Computed values

ZrSe2S (P21/m, monoclinic) by diffusion Monte Carlo on cohesion (with LDA's fixed nodes) → E_coh (DMC) 4.87 eV/atom
HfCoGe2 (P4/nmm) by DFT (r2SCAN) → mean atomic volume 16 A^3/atom
Ba2SiSe4 (P21/m, monoclinic) by hybrid DFT (HSE06) → calculated smallest direct gap 3.25 eV
cubic perovskite strontium ferrate(IV) by PBEsol+DMFT at 600 K → magnetic-ion character at the poorer band edge in DMFT, set to 0 if gapless or if a wide band determines the gap 0.00 %
CaInSb (P4/nmm, tetragonal) by vdW-DF-cx → net spin moment 0.0 Bohr magnetons per atom
KSbS2 (C2/c, monoclinic) by diffusion Monte Carlo on cohesion (with LDA's fixed nodes) → E_coh (DMC) 3.19 eV/atom
Na4Ni5O10 (P-1, triclinic) by r2SCAN+U → shear modulus 70 GPa, elastic modulus (E) 175 GPa
NaInSn2 (P212121) by DFT (r2SCAN) → formation energy from the elements -0.2 eV/atom
Mg2Si (Fm-3m) by the relaxation of a second structure type (r2SCAN) → change in DFT band gap on going to the rutile structure -0.44 eV, relative change in volume on going to the rutile phase 15.6 %
antiperovskite Ti3InC by DFT (r2SCAN) → electrical resistivity due to phonon scattering at 300 K in the direction of highest conductivity, calculated with r²SCAN 43.12 uOhm cm, r2SCAN electrical resistivity anisotropy ratio (max/min) 1.00, electrical resistivity due to phonon scattering at 77 K, calculated with Ziman's formula and the r2SCAN functional 5.21 uOhm cm, temperature coefficient of the phonon-limited resistivity at 300 K in r2SCAN 0.389 % per K, Drude mean free time of electrons at 300 K from the r2SCAN functional 13.7 fs, r2SCAN plasma frequency 2.88 eV
Ti3NbAl2 (P-3m1, trigonal), (11-21) slab by DFT (PBEsol) → electron work function 4.0 eV
HgZnSeS (R3m, rhombohedral) by AMSET (on r2SCAN's bands) → electron mobility in the cell 588.1 cm² V⁻¹ s⁻¹, μp in the cell 22.3 cm² V⁻¹ s⁻¹
Ruddlesden–Popper Sr3Ti2O7 (I4/mmm) by r2SCAN+U+rVV10 → mean atomic volume 13 A^3/atom [observed: volume = 12.92 Å³/atom (diffraction)]
Ag2SnTeS2 (Cmc21) by hybrid DFT (HSE06) → calculated smallest direct gap 1.10 eV, bandgap calculated with spin–orbit coupling (SOC) 1.05 eV
Ra3RuO6 (C2/m, monoclinic), (11-2) slab by DFT (r2SCAN) → surface energy σ 0.6 J/m2
K2LiInF6 (Fm-3m) by DFT (r2SCAN) → formation energy from the elements -3.0 eV/atom
SrLu2Te4 (Pnma) by DFT (r2SCAN) → shear modulus 23 GPa, elastic modulus (E) 60.1 GPa
Bi3O2S3 (I4/mmm, tetragonal) by r2SCAN+rVV10 → calculated smallest direct gap 0.52 eV
K6Na2MnMo6O24·12H2O (R-3m) by r2SCAN+U+rVV10 → D_calc 2.88 g/cm³, decomposition energy (negative if stable) 2 meV per atom
Cs2Ca2TeO6 (R-3, rhombohedral) by DFT (r2SCAN) → bulk elastic modulus 64 GPa
Sc3Cu4Ge4 (Immm, orthorhombic) by DFT (r2SCAN) → formation energy from the elements -0.6 eV/atom
chalcopyrite CdSiAs2 (I-42d) by r2SCAN+rVV10 → shear modulus 34 GPa, elastic modulus (E) 89 GPa
Th4CSe3 (Cmmm, orthorhombic) by the RPA on the volume (on r2SCAN's orbitals) → volume in the random-phase approximation 24.49 A^3/atom
SrPd2In (Pnma, orthorhombic) by DFT (r2SCAN) → net spin moment 0.0 Bohr magnetons per atom